Computed values

When TiCo (Pm-3m) (-1% (110) biaxial strain) is calculated with PBEsol, the average volume per atom is 12.6 Å^3/atom. When Cd4S2SeTe (P3m1) is calculated with PBEsol, the average volume per atom is 27.6 Å^3/atom. When NaCl-type mercuric oxide is calculated with AM05, the average volume per atom is 14.3 Å^3/atom. Measurements on HgO (Imm2) find a volume of 16.13 Å³/atom (diffraction). We ran r²SCAN on V2PdAsS4 (P312) and found that its average volume per atom is 16.4 Å^3/atom. When AuCu3-type GdSn3 is calculated with PBEsol+U (remark: not the ground state), the average volume per atom is 25.2 Å^3/atom. Experiment gives it a volume of 25.46 Å³/atom (diffraction). We ran MACE-MPA-0 (machine-learned potential) on B5Al3PSb7 (Pmm2) (uniaxially strained by -0.8% along [100]) and found that its average volume per atom is 21.1 Å^3/atom. When NaLaSi2O6 (P4/mmm) is calculated with PBEsol, the average volume per atom is 9.5 Å^3/atom. We ran r²SCAN on Y4Au3Zn (P4/mmm) (-2% (001) biaxial strain) and found that its average volume per atom is 22.5 Å^3/atom.